Compound & Symmetry & Case & Theory & Remark & Result & experimental value \\
\hline
Ag3 P1 Se4 & Pmn2$_1$, no. 31 & Ag-site Sn (SnAg) (site 1 of 2), 8.33% Sn-doped & hybrid DFT (HSE06) & - & theoretical widest gap near the Fermi level 0.611 eV; theoretical gap between filled and empty levels 0.000 eV & - \\
Ag1 S4 Sc1 Sn1 & Imma, no. 74 & - & HISS & - & theoretical widest gap near the Fermi level 1.442 eV; theoretical gap between filled and empty levels 1.442 eV & - \\
orthorhombic LaInO$_3$ & Pnma, no. 62 & In-site Rh (RhIn), 1 out of 8 & optB86b-vdW & - & theoretical widest gap near the Fermi level 1.947 eV; theoretical gap between filled and empty levels 1.947 eV & - \\
Cl1 F1 Rb1 & I4/mmm, no. 139 & - & DFT-PBEsol & - & theoretical widest gap near the Fermi level 3.033 eV; theoretical gap between filled and empty levels 3.033 eV & - \\
Cd1 Cu2 S4 Si1 & I$\bar{4}$2m, no. 121 & - & DD-r2SCANH & - & theoretical widest gap near the Fermi level 2.478 eV; theoretical gap between filled and empty levels 2.478 eV & Cd1 Cu2 S4 Si1 (wurtz-stannite, Pmn21): band gap 2.45 eV (300 K, indirect) \\
Li1 Mn1 O5 P1 & P$\bar{1}$, no. 2 & - & hybrid DFT (HSE06) & - & theoretical widest gap near the Fermi level 2.717 eV; theoretical gap between filled and empty levels 2.717 eV; largest spin moment on one atom 2.571 μB & - \\
stishovite (SiO$_2$) & - & - & GW (G0W0@r2SCAN) & - & theoretical widest gap near the Fermi level 8.680 eV; theoretical gap between filled and empty levels 8.680 eV & optical gap 8.75 eV (single crystal, 290 K, optical absorption threshold) \\
Ba2 Cl2 P1 Tl1 & P$\bar{6}$m2, no. 187 & neutral antisite Cl on the P sublattice (ClP), 24-site supercell & HSE06@PBE & - & theoretical widest gap near the Fermi level 0.817 eV; theoretical gap between filled and empty levels 0.525 eV & - \\
Sc2HfSiO7 & Cm & Se substituting for O (site 3 of 5), 7.14% Se & hybrid DFT (HSE06) & - & theoretical widest gap near the Fermi level 5.116 eV; theoretical gap between filled and empty levels 5.116 eV & - \\
Na4 Ni1 O6 Te1 & P$\bar{1}$, no. 2 & - & hybrid DFT (HSE06) & - & theoretical widest gap near the Fermi level 3.821 eV; theoretical gap between filled and empty levels 3.821 eV; largest spin moment on one atom 1.734 μB & - \\
Ba1 Cu1 Sc1 Te3 & P2$_1$/m, no. 11 & Te-site Sb (SbTe) (next to 3 Sc), 1 out of 18 & hybrid DFT (HSE06) & - & theoretical widest gap near the Fermi level 0.749 eV; theoretical gap between filled and empty levels 0.000 eV & - \\
O3 Sr1 V1 & P2$_1$/m, no. 11 & vanadium-site Nb (Nb$_{\mathrm{V}}$), 1 out of 6 & hybrid DFT (HSE06) & doubtful & theoretical widest gap near the Fermi level 1.621 eV & - \\
Al2 N4 Sn1 Zn1 & Pm, no. 6 & - & DD-RSH-CAM & - & theoretical widest gap near the Fermi level 2.682 eV; theoretical gap between filled and empty levels 2.682 eV & - \\
Mg3 Mo1 O6 & R3, no. 146 & - & hybrid DFT (HSE06) & - & theoretical widest gap near the Fermi level 3.853 eV; theoretical gap between filled and empty levels 3.853 eV & - \\
HgZn2SeTe2 & P3m1 & - & hybrid DFT (HSE06) & - & theoretical widest gap near the Fermi level 0.465 eV; theoretical gap between filled and empty levels 0.465 eV & - \\
Al1 Ga1 N4 Sc2 & P2/m, no. 10 & Al-site Sn (SnAl), 1 out of 4 & hybrid DFT (HSE06) & - & theoretical widest gap near the Fermi level 2.445 eV; theoretical gap between filled and empty levels 0.000 eV & - \\
Bi1 La1 O2 Te1 & I4mm, no. 107 & neutral antisite Bi on the La sublattice (BiLa), 25-site supercell & DSH & - & theoretical widest gap near the Fermi level 1.517 eV; theoretical gap between filled and empty levels 1.517 eV & - \\
Al1 Ga1 S2 Se1 & Cm, no. 8 & Al-site Pb (PbAl), 1 out of 6 & hybrid DFT (HSE06) & - & theoretical widest gap near the Fermi level 1.511 eV; theoretical gap between filled and empty levels 0.516 eV; net spin moment of the cell 1 μB; largest spin moment on one atom 0.234 μB & - \\
layered antiperovskite Li7O2Br3 & I4/mmm & neutral Br vacancy (12-fold site), 24-atom cell & BEEF-vdW & - & theoretical widest gap near the Fermi level 2.332 eV; theoretical gap between filled and empty levels 0.826 eV & - \\
Sc3Al3N2O6 & C2/m & neutral Sc vacancy (6-fold site), 28-atom cell & PBEsol+SOC & doubtful: the moment doesn't fit the electron count, so bands are partly filled on this k-mesh & theoretical widest gap near the Fermi level 2.138 eV; theoretical gap between filled and empty levels 0.000 eV & - \\
Al1 As4 Ga1 In2 & I$\bar{4}$2m, no. 121 & neutral antisite Ga on the Al sublattice (GaAl), 40-site supercell & HSEsol & - & theoretical widest gap near the Fermi level 0.972 eV; theoretical gap between filled and empty levels 0.972 eV & - \\
MgZnSe2 & Cm & neutral Se vacancy (next to 4 Zn), under +0.8% of biaxial strain in the (10-10) plane ({211} on the underlying cubic axes), 32-atom cell & HISS+SOC & - & theoretical widest gap near the Fermi level 2.446 eV; theoretical gap between filled and empty levels 2.446 eV & - \\
fergusonite LaNbO4 & C2/c & Ge substituting for Nb, 1 in 4 & CAM-B3LYP & doubtful: the cell isn't fully relaxed & theoretical widest gap near the Fermi level 5.746 eV; theoretical gap between filled and empty levels 1.732 eV; net spin moment of the cell 1 μB; largest spin moment on one atom 0.368 μB & undoped LaNbO4 (monoclinic fergusonite, C2/c): band gap 4.35 eV (powder, UV-vis diffuse reflectance) \\
Mg2Zn5O7 & Cm & neutral O vacancy (site 5 of 7), 28-atom cell & HISS & - & theoretical widest gap near the Fermi level 3.199 eV; theoretical gap between filled and empty levels 3.199 eV & - \\
Al4 As3 In2 Sb3 & P1, no. 1 & - & hybrid DFT (HSE06) & - & theoretical widest gap near the Fermi level 1.035 eV; theoretical gap between filled and empty levels 1.035 eV & - \\
α-SnS & - & S-site Br (BrS), 1 out of 16 & hybrid DFT (HSE06) & - & theoretical widest gap near the Fermi level 1.172 eV; theoretical gap between filled and empty levels 0.000 eV & undoped SnS (herzenbergite, Pnma): band gap 1.1 eV (indirect) \\
Ca3 Co2 O6 & R$\bar{3}$c, no. 167 & Co-site Mn (MnCo) (site 1 of 2), 1 out of 8 & r2SCAN+rVV10 & doubtful: the cells may differ in a second way, such as a distortion that only some of them made, so their differences needn't come from the stated change & theoretical widest gap near the Fermi level 0.554 eV; theoretical gap between filled and empty levels 0.143 eV & Ca3 Co2 O6 (R-3c): band gap 1.35 eV (film, UV-visible absorption) \\
Ge3 Se2 Te1 & P3m1, no. 156 & - & hybrid DFT (HSE06) & - & theoretical widest gap near the Fermi level 0.683 eV; theoretical gap between filled and empty levels 0.683 eV & - \\
S4 Sn1 Ti1 & P$\bar{3}$m1, no. 164 & neutral antisite Ti on the Sn sublattice (TiSn), 36-site supercell & RS-DDH & - & theoretical widest gap near the Fermi level 0.653 eV; theoretical gap between filled and empty levels 0.653 eV & - \\
CaGe2O5 & P-1 & - & HSEsol & - & theoretical widest gap near the Fermi level 4.538 eV; theoretical gap between filled and empty levels 4.538 eV & - \\
C1 O3 Tl2 & C2/m, no. 12 & neutral missing Tl atom (VTl) (4-fold site), 36-site supercell & DD-r2SCANH & - & theoretical widest gap near the Fermi level 3.315 eV; theoretical gap between filled and empty levels 1.442 eV; net spin moment of the cell 1 μB; largest spin moment on one atom 0.289 μB & - \\
CrAsSe & Pca21 & neutral Se-on-Cr antisite, 24-atom cell & MN12-SX & - & theoretical widest gap near the Fermi level 0.816 eV; theoretical gap between filled and empty levels 0.000 eV; net spin moment of the cell 20 μB; largest spin moment on one atom 3.343 μB & - \\